Computed values

formula & space group & system & functional & remark & result & experiment \\
\hline
CaCdMn8As4 & P2/m & - & MACE-MPA-0 (machine-learned potential) & doubtful: it relaxed to a cell whose proportions differ from the given one's by over 8% & volume 16.0 Å³ per atom & - \\
Sr2Pd4As3Bi & P-4m2 & - & PET-MAD-S 1.6 (machine-learned potential) & - & elastic constant C44 28.08 GPa; ν_H 0.360; isotropic aggregate V_P 3.884 km s⁻¹; polycrystalline shear wave velocity 1.818 km s⁻¹; Debye temperature (elastic) 220.3 K & - \\
K4Cu2AsSb & Amm2 & - & HSE & - & computed minimum vertical band gap 1.903 eV; harmonic mean of the directional hole effective masses 1.416 m_e & - \\
Sc6RuSe2 & P-62m & same cell size and shape as Sc6RuTe2 & PBEsol+DMFT & - & largest long-lived d-shell local moment in the paramagnetic state 0.044 μB; largest instantaneous d-shell magnetic moment 1.486 μB; quasiparticle mass enhancement factor m*/m_b 1.012 & - \\
HfZrTiTe6 & Cm & [010] axis strained by +2%, remaining dimensions unchanged & r2SCAN+D3(BJ) & - & average nearest-neighbor distance 2.831 Å; shortest Zr–neighbor distance in the first coordination shell 2.868 Å; maximum first-shell Zr–neighbour separation r_max 2.908 Å & - \\
L12 Mn3Ge & Pm-3m & - & r2SCAN+rVV10 & - & formation energy from the elements -0.09 eV atom⁻¹ & - \\
RbGaHf2O6 & P4/mmm & - & HSE06@PBE & - & computed band-gap energy 3.32 eV & - \\
V2Co4PtGeSi4 & I4mm & pressure: 2.5 GPa & PBEsol+DMFT & - & largest long-lived d-shell local moment in the paramagnetic state 0.384 μB; largest instantaneous d-shell magnetic moment 1.871 μB; quasiparticle mass enhancement factor m*/m_b 1.407 & - \\
InGa2Al3P6 & R3 & - & mBJ & - & electron effective mass 0.35 m_e & - \\
NbCoCu4 & F-43m & biaxial ε_∥ = -3%, (001) plane & GGA-PBEsol & - & computed band-gap energy 0.00 eV & - \\
Na2HgSnS2Te2 & Fmm2 & +1% axial strain in the [001] direction & r²SCAN & - & volume 32.5 Å³ per atom & - \\
Sn3Sc6Te11Se & Cm & - & r2SCAN+rVV10 & - & volume 30.5 Å³ per atom & - \\
W2MoVTe8 & P3m1 & biaxial ε_∥ = -1.5%, (0001) plane & MS0 & - & net spin moment 0.08 μB/atom & - \\
K2SiAs2 & Ibam & - & mBJ & - & electron effective mass 1.07 m_e & - \\
Zr3InN2 & P63/mmc & pressure: 16 GPa & BEEF-vdW & - & N(E) within ~0.4 eV of E_F 0.470 states/eV per atom & - \\
SrCoSb & P63/mmc & - & HSE & doubtful: the run may have ended in a false, metastable or unconverged electronic or spin state & compression modulus 65 GPa & - \\
Pb4GeSe2Te3 & I4mm & - & GGA-PBEsol & doubtful & mean clamped-ion dielectric constant 31.18; n_∞ (orientational average) 5.584 & - \\
Pd5AuBi4 & Immm & - & r²SCAN & - & a 3.899 Å; cell parameter along the b axis 8.723 Å; c-axis length 12.55 Å; calculated density 12.18 g cm⁻³; average nearest-neighbor distance 2.805 Å; shortest Bi–neighbor distance in the first coordination shell 2.796 Å & - \\
BaRu2AsP & I4mm & - & rSCAN & doubtful: it includes the strain energy of another functional's geometry & formation energy from the elements -0.94 eV atom⁻¹ & - \\
β-Zn2V2O7 & C2/m & +5.4% shear strain between [010] and [100] & DD-RSH-CAM & - & computed band-gap energy 5.40 eV & - \\
Pb2HfO4 & I4/mmm & same cell size and shape as Ba2HfO4 & HSE & - & average nearest-neighbor distance 2.223 Å; average nearest-neighbor distance at the 9-coordinate Pb site 2.880 Å & - \\
Ag2GeS3 & Cmc21 & - & GW (G₀W₀@r2SCAN) & - & computed minimum vertical band gap 1.827 eV & smallest direct gap 2.13 eV (powder, UV-vis diffuse reflectance) \\
MoReS4 & Pmmn & - & r2SCAN+D3(BJ) & - & formation energy from the elements -0.76 eV atom⁻¹ & - \\
TaNbRu2Ni4 & Pmm2 & - & MACE-MPA-0 (machine-learned potential) & - & Voigt–Reuss–Hill shear modulus 104.7 GPa; E_VRH 274.2 GPa; ν_H 0.309; isotropic aggregate V_P 5.847 km s⁻¹; polycrystalline shear wave velocity 3.073 km s⁻¹; Debye temperature (elastic) 431.8 K & - \\
LaCoSiP & P4/nmm & same cell size and shape as LaIrSiP & HSE & - & N(E) within ~0.2 eV of E_F 0.295 states/eV per atom; DOS spin polarization near E_F 24.17 %; Voigt–Reuss–Hill shear modulus 35.93 GPa; E_VRH 84.00 GPa; elastic constant C11 182.5 GPa; elastic constant C12 35.15 GPa & - \\
Tl2Ti2O7 & C2/m & - & mBJ & - & electron effective mass 1.17 m_e & - \\
Cu2CoSn & F-43m & - & SevenNet-0 (machine-learned potential) & - & formation energy from the elements 0.07 eV atom⁻¹ & - \\
Sc8Au6InGa & C2/m & - & GGA-PBEsol & - & volume 19.2 Å³ per atom & - \\
Cs2HfBr5I & I4mm & - & rev-vdW-DF2 & - & formation energy from the elements -1.90 eV atom⁻¹ & - \\
MgZrRuRh & P-43m & - & BEEF-vdW & doubtful: it includes the strain energy of another functional's geometry & formation energy from the elements -0.58 eV atom⁻¹ & - \\
Ba6AlBiSb & P-6 & - & r2SCAN-L & doubtful: it includes the strain energy of another functional's geometry & formation energy from the elements -0.69 eV atom⁻¹ & - \\
CTe2 & P42/mnm & - & LAK & - & computed minimum vertical band gap 1.543 eV & - \\